Calculated properties

crystal & symmetry & case & lab value & method & computed smallest direct gap [eV] \\
\hline
ordered GaP0.25As0.75 & Amm2, No. 38 & - & GaP0.25As0.75 (alloy, F-43m): band gap 1.72 eV (film, photoluminescence) & GW (G₀W₀@PBE) & 1.558 \\
tetragonal PbTiO3 & - & - & - & DFT-LDA & 2.757 \\
zincblende SnC & - & - & - & B3LYP & 1.752 \\
K2CdSiSe4 & I-4, No. 82 & +1% axial strain in the [110] direction & - & HSEsol & 2.841 \\
ZnTe & F-43m, No. 216 & +1.5% biaxial strain parallel to (001) & unstrained ZnTe (F-43m): band gap 2.26 eV (bulk) & AM05 & 0.914 \\
GeSiO4 & Cmmm & +2% uniaxial strain along [100], other dimensions held & - & GW (G₀W₀@PBE) & 5.274 \\
ordered Mg0.25Zn0.75S0.75Se0.25 & P3m1, No. 156 & - & - & HSEsol & 2.921 \\
KH2PO3S & Cm & - & - & GW (G₀W₀@PBE) & 7.442 \\